Formula  Symmetry  Case  Method  Result  expt.
VSnO4  Cmmm  at 3 GPa  AM05  density of electronic states g(E) within roughly 0.2 eV on either side of the Fermi level 0.372 states/eV per atom; spin polarization P close to the Fermi level 99.84 %; largest local spin magnetic moment μ_spin 0.979 Bohr magnetons  -
Li₂NbOsO₆  R3  -  PBE  density of electronic states g(E) within roughly 0.2 eV on either side of the Fermi level 0.380 states/eV per atom; spin polarization P close to the Fermi level 43.80 %; largest local spin magnetic moment μ_spin 1.514 Bohr magnetons  -
Mo₂N  R3̄m  -  revPBE  density of electronic states g(E) within roughly 0.2 eV on either side of the Fermi level 0.581 states/eV per atom; mean Fermi speed 3.950 10⁵ m/s  -
Fe₄Co₃Ni  Cmmm  uniaxial strain ε = +1.5% along [010]  r2SCAN  density of electronic states g(E) within roughly 0.2 eV on either side of the Fermi level 0.772 states/eV per atom; spin polarization P close to the Fermi level -65.50 %; largest local spin magnetic moment μ_spin 3.063 Bohr magnetons  -
Ge₃N₂  R3m  -  PBE  density of electronic states g(E) within roughly 0.2 eV on either side of the Fermi level 0.252 states/eV per atom  -
fluorite-type AuGa₂  -  -  PBEsol  density of electronic states g(E) within roughly 0.2 eV on either side of the Fermi level 0.307 states/eV per atom; mean Fermi speed 11.19 10⁵ m/s; melting temperature 693.1 K  melting point = 765 K
Ni2Cu  I4/mmm  -  PBEsol  density of electronic states g(E) within roughly 0.2 eV on either side of the Fermi level 1.392 states/eV per atom; mean Fermi speed 2.276 10⁵ m/s; spin polarization P close to the Fermi level -70.20 %; largest local spin magnetic moment μ_spin 0.467 Bohr magnetons  -
Pb₂SnNbO₆  P4/mmm  pressurized to 12 GPa  PBEsol  density of electronic states g(E) within roughly 0.2 eV on either side of the Fermi level 0.495 states/eV per atom  -